Calculated properties

Formula, Symmetry, System, Theory, Remark, Result, experiment
Rb₃Ca₂Mo₂O₈(AsO₄), No. 15, temperature: 300, DFT-HSE06, -, "lattice thermal conductivity along the most conductive direction at 300 K from the Boltzmann transport equation with HSE06 1.09 W m⁻¹ K⁻¹; average lattice thermal conductivity without isotope scattering at 300 K from the Boltzmann transport equation using HSE06 0.87 W m⁻¹ K⁻¹; four-phonon scattering rate normalized to the total rate for heat-carrying phonons at 300 K (BTE at the HSE06 level) 27.9 %; MFP below which phonons contribute 50% of κ_lat at 300 K (HSE06, BTE) 5.0 nm; lattice thermal conductivity along the a axis at 300 K from the Boltzmann transport equation with HSE06 0.94 W m⁻¹ K⁻¹; κ_ph,b (300 K, HSE06 BTE) 0.68 W m⁻¹ K⁻¹", -
Mn6TeO12, R-3, temperature: 300, DFT-HSE06, without scattering by spins, "lattice thermal conductivity along the most conductive direction at 300 K from the Boltzmann transport equation with HSE06 4.95 W m⁻¹ K⁻¹; average lattice thermal conductivity without isotope scattering at 300 K from the Boltzmann transport equation using HSE06 4.18 W m⁻¹ K⁻¹; lattice thermal conductivity along the a axis at 300 K from the Boltzmann transport equation with HSE06 4.95 W m⁻¹ K⁻¹; κ_ph,b (300 K, HSE06 BTE) 4.95 W m⁻¹ K⁻¹; lattice thermal conductivity along the c axis at 300 K (BTE, HSE06) 2.61 W m⁻¹ K⁻¹", -
Y₂HfO₅, No. 63, -, DFT-HSE06, -, lattice thermal conductivity along the most conductive direction at 300 K from the Boltzmann transport equation with HSE06 12.78 W m⁻¹ K⁻¹, -
RbCuO, No. 139, temperature: 300, DFT-HSE06, -, "lattice thermal conductivity along the most conductive direction at 300 K from the Boltzmann transport equation with HSE06 1.51 W m⁻¹ K⁻¹; average lattice thermal conductivity without isotope scattering at 300 K from the Boltzmann transport equation using HSE06 1.49 W m⁻¹ K⁻¹; four-phonon scattering rate normalized to the total rate for heat-carrying phonons at 300 K (BTE at the HSE06 level) 11.7 %; MFP below which phonons contribute 50% of κ_lat at 300 K (HSE06, BTE) 13.6 nm; lattice thermal conductivity along the a axis at 300 K from the Boltzmann transport equation with HSE06 1.47 W m⁻¹ K⁻¹; κ_ph,b (300 K, HSE06 BTE) 1.47 W m⁻¹ K⁻¹", -
GePS, Pnma, temperature: 300, DFT-HSE06, -, "lattice thermal conductivity along the most conductive direction at 300 K from the Boltzmann transport equation with HSE06 29.42 W m⁻¹ K⁻¹; average lattice thermal conductivity without isotope scattering at 300 K from the Boltzmann transport equation using HSE06 14.05 W m⁻¹ K⁻¹; four-phonon scattering rate normalized to the total rate for heat-carrying phonons at 300 K (BTE at the HSE06 level) 10.2 %; MFP below which phonons contribute 50% of κ_lat at 300 K (HSE06, BTE) 51.8 nm; lattice thermal conductivity along the a axis at 300 K from the Boltzmann transport equation with HSE06 5.76 W m⁻¹ K⁻¹; κ_ph,b (300 K, HSE06 BTE) 29.42 W m⁻¹ K⁻¹", -
LaMoO₃, No. 62, temperature: 300, DFT-HSE06, without scattering by spins, "lattice thermal conductivity along the most conductive direction at 300 K from the Boltzmann transport equation with HSE06 5.65 W m⁻¹ K⁻¹; average lattice thermal conductivity without isotope scattering at 300 K from the Boltzmann transport equation using HSE06 5.39 W m⁻¹ K⁻¹; lattice thermal conductivity along the a axis at 300 K from the Boltzmann transport equation with HSE06 5.65 W m⁻¹ K⁻¹; κ_ph,b (300 K, HSE06 BTE) 5.43 W m⁻¹ K⁻¹; lattice thermal conductivity along the c axis at 300 K (BTE, HSE06) 4.93 W m⁻¹ K⁻¹", -
calcium metaborate-I, -, temperature: 300, DFT-HSE06, -, "lattice thermal conductivity along the most conductive direction at 300 K from the Boltzmann transport equation with HSE06 7.90 W m⁻¹ K⁻¹; average lattice thermal conductivity without isotope scattering at 300 K from the Boltzmann transport equation using HSE06 4.24 W m⁻¹ K⁻¹; four-phonon scattering rate normalized to the total rate for heat-carrying phonons at 300 K (BTE at the HSE06 level) 19.0 %; MFP below which phonons contribute 50% of κ_lat at 300 K (HSE06, BTE) 4.5 nm; lattice thermal conductivity along the a axis at 300 K from the Boltzmann transport equation with HSE06 2.20 W m⁻¹ K⁻¹; κ_ph,b (300 K, HSE06 BTE) 7.90 W m⁻¹ K⁻¹", -
K₂MgS₂, No. 72, temperature: 300, DFT-HSE06, -, "lattice thermal conductivity along the most conductive direction at 300 K from the Boltzmann transport equation with HSE06 1.94 W m⁻¹ K⁻¹; average lattice thermal conductivity without isotope scattering at 300 K from the Boltzmann transport equation using HSE06 1.40 W m⁻¹ K⁻¹; four-phonon scattering rate normalized to the total rate for heat-carrying phonons at 300 K (BTE at the HSE06 level) 15.4 %; MFP below which phonons contribute 50% of κ_lat at 300 K (HSE06, BTE) 5.8 nm; lattice thermal conductivity along the a axis at 300 K from the Boltzmann transport equation with HSE06 1.19 W m⁻¹ K⁻¹; κ_ph,b (300 K, HSE06 BTE) 1.02 W m⁻¹ K⁻¹", -
zincblende gallium phosphide, -, temperature: 300, HSE06+D3, -, "lattice thermal conductivity along the most conductive direction at 300 K from the Boltzmann transport equation with HSE06 127.25 W m⁻¹ K⁻¹; average lattice thermal conductivity without isotope scattering at 300 K from the Boltzmann transport equation using HSE06 145.39 W m⁻¹ K⁻¹; four-phonon scattering rate normalized to the total rate for heat-carrying phonons at 300 K (BTE at the HSE06 level) 18.0 %; MFP below which phonons contribute 50% of κ_lat at 300 K (HSE06, BTE) 892.0 nm; lattice thermal conductivity along the a axis at 300 K from the Boltzmann transport equation with HSE06 127.25 W m⁻¹ K⁻¹; κ_ph,b (300 K, HSE06 BTE) 127.25 W m⁻¹ K⁻¹", "thermal conductivity = 77 W/(m K) (300 K, handbook value)"
Pt2SiS6, P-31m, temperature: 300, HSE06+D3, -, "lattice thermal conductivity along the most conductive direction at 300 K from the Boltzmann transport equation with HSE06 69.39 W m⁻¹ K⁻¹; average lattice thermal conductivity without isotope scattering at 300 K from the Boltzmann transport equation using HSE06 49.46 W m⁻¹ K⁻¹; four-phonon scattering rate normalized to the total rate for heat-carrying phonons at 300 K (BTE at the HSE06 level) 3.0 %; MFP below which phonons contribute 50% of κ_lat at 300 K (HSE06, BTE) 160.8 nm; lattice thermal conductivity along the a axis at 300 K from the Boltzmann transport equation with HSE06 69.39 W m⁻¹ K⁻¹; κ_ph,b (300 K, HSE06 BTE) 69.39 W m⁻¹ K⁻¹", -
3R-copper aluminum oxide, -, temperature: 300, DFT-HSE06, -, "lattice thermal conductivity along the most conductive direction at 300 K from the Boltzmann transport equation with HSE06 76.83 W m⁻¹ K⁻¹; average lattice thermal conductivity without isotope scattering at 300 K from the Boltzmann transport equation using HSE06 62.25 W m⁻¹ K⁻¹; four-phonon scattering rate normalized to the total rate for heat-carrying phonons at 300 K (BTE at the HSE06 level) 8.8 %; MFP below which phonons contribute 50% of κ_lat at 300 K (HSE06, BTE) 90.4 nm; lattice thermal conductivity along the a axis at 300 K from the Boltzmann transport equation with HSE06 53.29 W m⁻¹ K⁻¹; κ_ph,b (300 K, HSE06 BTE) 53.29 W m⁻¹ K⁻¹", "thermal conductivity = 3.5 W/(m K) (delafossite, 298 K, bulk material)"
Sc₃AsSe₃, No. 221, temperature: 300, DFT-HSE06, -, "lattice thermal conductivity along the most conductive direction at 300 K from the Boltzmann transport equation with HSE06 6.99 W m⁻¹ K⁻¹; average lattice thermal conductivity without isotope scattering at 300 K from the Boltzmann transport equation using HSE06 7.13 W m⁻¹ K⁻¹; four-phonon scattering rate normalized to the total rate for heat-carrying phonons at 300 K (BTE at the HSE06 level) 13.9 %; MFP below which phonons contribute 50% of κ_lat at 300 K (HSE06, BTE) 13.9 nm; lattice thermal conductivity along the a axis at 300 K from the Boltzmann transport equation with HSE06 6.99 W m⁻¹ K⁻¹; κ_ph,b (300 K, HSE06 BTE) 6.99 W m⁻¹ K⁻¹", -
β-gallium oxide, No. 12, -, DFT-HSE06, -, lattice thermal conductivity along the most conductive direction at 300 K from the Boltzmann transport equation with HSE06 20.67 W m⁻¹ K⁻¹, -
CuPd3O4, Cmmm, temperature: 300, DFT-HSE06, without scattering by spins, "lattice thermal conductivity along the most conductive direction at 300 K from the Boltzmann transport equation with HSE06 99.18 W m⁻¹ K⁻¹; average lattice thermal conductivity without isotope scattering at 300 K from the Boltzmann transport equation using HSE06 94.80 W m⁻¹ K⁻¹; lattice thermal conductivity along the a axis at 300 K from the Boltzmann transport equation with HSE06 76.77 W m⁻¹ K⁻¹; κ_ph,b (300 K, HSE06 BTE) 99.18 W m⁻¹ K⁻¹; lattice thermal conductivity along the c axis at 300 K (BTE, HSE06) 80.41 W m⁻¹ K⁻¹", -
CdAu2SnS4, Pmma, temperature: 300, DFT-HSE06, -, "lattice thermal conductivity along the most conductive direction at 300 K from the Boltzmann transport equation with HSE06 3.05 W m⁻¹ K⁻¹; average lattice thermal conductivity without isotope scattering at 300 K from the Boltzmann transport equation using HSE06 2.76 W m⁻¹ K⁻¹; four-phonon scattering rate normalized to the total rate for heat-carrying phonons at 300 K (BTE at the HSE06 level) 16.6 %; MFP below which phonons contribute 50% of κ_lat at 300 K (HSE06, BTE) 34.3 nm; lattice thermal conductivity along the a axis at 300 K from the Boltzmann transport equation with HSE06 3.05 W m⁻¹ K⁻¹; κ_ph,b (300 K, HSE06 BTE) 2.87 W m⁻¹ K⁻¹", -
K₄ZnMnV₄O₁₄, No. 81, temperature: 300, DFT-HSE06, without scattering by spins, "lattice thermal conductivity along the most conductive direction at 300 K from the Boltzmann transport equation with HSE06 0.92 W m⁻¹ K⁻¹; average lattice thermal conductivity without isotope scattering at 300 K from the Boltzmann transport equation using HSE06 0.77 W m⁻¹ K⁻¹; lattice thermal conductivity along the a axis at 300 K from the Boltzmann transport equation with HSE06 0.92 W m⁻¹ K⁻¹; κ_ph,b (300 K, HSE06 BTE) 0.92 W m⁻¹ K⁻¹; lattice thermal conductivity along the c axis at 300 K (BTE, HSE06) 0.47 W m⁻¹ K⁻¹", -
ZnIn₃SnP₅, No. 21, temperature: 300, DFT-HSE06, -, "lattice thermal conductivity along the most conductive direction at 300 K from the Boltzmann transport equation with HSE06 37.62 W m⁻¹ K⁻¹; average lattice thermal conductivity without isotope scattering at 300 K from the Boltzmann transport equation using HSE06 36.85 W m⁻¹ K⁻¹; HSE06 four-phonon scattering fraction for heat-carrying modes at 300 K 21 %; MFP below which phonons contribute 50% of κ_lat at 300 K (HSE06, BTE) 458.8 nm; lattice thermal conductivity along the a axis at 300 K from the Boltzmann transport equation with HSE06 30.93 W m⁻¹ K⁻¹; κ_ph,b (300 K, HSE06 BTE) 36.79 W m⁻¹ K⁻¹", -
Be₂SeS, No. 156, temperature: 300, DFT-HSE06, -, "lattice thermal conductivity along the most conductive direction at 300 K from the Boltzmann transport equation with HSE06 84.78 W m⁻¹ K⁻¹; average lattice thermal conductivity without isotope scattering at 300 K from the Boltzmann transport equation using HSE06 96.02 W m⁻¹ K⁻¹; four-phonon scattering rate normalized to the total rate for heat-carrying phonons at 300 K (BTE at the HSE06 level) 4.1 %; MFP below which phonons contribute 50% of κ_lat at 300 K (HSE06, BTE) 192.1 nm; lattice thermal conductivity along the a axis at 300 K from the Boltzmann transport equation with HSE06 84.78 W m⁻¹ K⁻¹; κ_ph,b (300 K, HSE06 BTE) 84.78 W m⁻¹ K⁻¹", -
calcite-type aluminum orthoborate, No. 167, temperature: 300, DFT-HSE06, -, "lattice thermal conductivity along the most conductive direction at 300 K from the Boltzmann transport equation with HSE06 42.96 W m⁻¹ K⁻¹; average lattice thermal conductivity without isotope scattering at 300 K from the Boltzmann transport equation using HSE06 42.74 W m⁻¹ K⁻¹; four-phonon scattering rate normalized to the total rate for heat-carrying phonons at 300 K (BTE at the HSE06 level) 3.0 %; MFP below which phonons contribute 50% of κ_lat at 300 K (HSE06, BTE) 35.6 nm; lattice thermal conductivity along the a axis at 300 K from the Boltzmann transport equation with HSE06 42.96 W m⁻¹ K⁻¹; κ_ph,b (300 K, HSE06 BTE) 42.96 W m⁻¹ K⁻¹", -
CsCuO, No. 62, -, DFT-HSE06, -, lattice thermal conductivity along the most conductive direction at 300 K from the Boltzmann transport equation with HSE06 1.75 W m⁻¹ K⁻¹, -
zirconia (ZrO₂), No. 137, "temperature: 300, grain: 20", DFT-HSE06, -, "lattice thermal conductivity along the most conductive direction at 300 K from the Boltzmann transport equation with HSE06 5.16 W m⁻¹ K⁻¹; average lattice thermal conductivity without isotope scattering at 300 K from the Boltzmann transport equation using HSE06 4.73 W m⁻¹ K⁻¹; four-phonon scattering rate normalized to the total rate for heat-carrying phonons at 300 K (BTE at the HSE06 level) 13.0 %; MFP below which phonons contribute 50% of κ_lat at 300 K (HSE06, BTE) 2.2 nm; lattice thermal conductivity along the a axis at 300 K from the Boltzmann transport equation with HSE06 5.16 W m⁻¹ K⁻¹; κ_ph,b (300 K, HSE06 BTE) 5.16 W m⁻¹ K⁻¹", "thermal conductivity = 2.5 W/(m K) (tetragonal, ceramic, 293 K, Y2O3-stabilised (Y-TZP))"
rutile hafnium oxide, -, "temperature: 300, grain: 20", DFT-HSE06, -, "lattice thermal conductivity along the most conductive direction at 300 K from the Boltzmann transport equation with HSE06 36.36 W m⁻¹ K⁻¹; average lattice thermal conductivity without isotope scattering at 300 K from the Boltzmann transport equation using HSE06 27.95 W m⁻¹ K⁻¹; four-phonon scattering rate normalized to the total rate for heat-carrying phonons at 300 K (BTE at the HSE06 level) 5.0 %; MFP below which phonons contribute 50% of κ_lat at 300 K (HSE06, BTE) 59.2 nm; lattice thermal conductivity along the a axis at 300 K from the Boltzmann transport equation with HSE06 23.48 W m⁻¹ K⁻¹; κ_ph,b (300 K, HSE06 BTE) 23.48 W m⁻¹ K⁻¹", HfO2 (phase not stated): thermal conductivity = 1.14 W/(m K) (298 to 698 K)
HfSnO4, P21212, -, DFT-HSE06, -, lattice thermal conductivity along the most conductive direction at 300 K from the Boltzmann transport equation with HSE06 16.02 W m⁻¹ K⁻¹, -
KFePtO₄, No. 10, temperature: 300, DFT-HSE06, without scattering by spins, "lattice thermal conductivity along the most conductive direction at 300 K from the Boltzmann transport equation with HSE06 15.70 W m⁻¹ K⁻¹; average lattice thermal conductivity without isotope scattering at 300 K from the Boltzmann transport equation using HSE06 8.85 W m⁻¹ K⁻¹; lattice thermal conductivity along the a axis at 300 K from the Boltzmann transport equation with HSE06 8.45 W m⁻¹ K⁻¹; κ_ph,b (300 K, HSE06 BTE) 15.70 W m⁻¹ K⁻¹; lattice thermal conductivity along the c axis at 300 K (BTE, HSE06) 2.58 W m⁻¹ K⁻¹", -